How well do first-principles methods describe C7H6Cl4N2O2 (Cc)?

Volume: calculated: r2SCAN+rVV10 12.8 Å³/atom; PET-OMat-S+D3(BJ) (machine-learned potential) 13.2 Å³/atom; DFT-LDA 11.99 Å³/atom; r2SCAN+D3(BJ) 12.98 Å³/atom; rVV10 12.78 Å³/atom; HSE06+D3 13.37 Å³/atom | expt.: 13.28 Å³/atom (295 K, diffraction)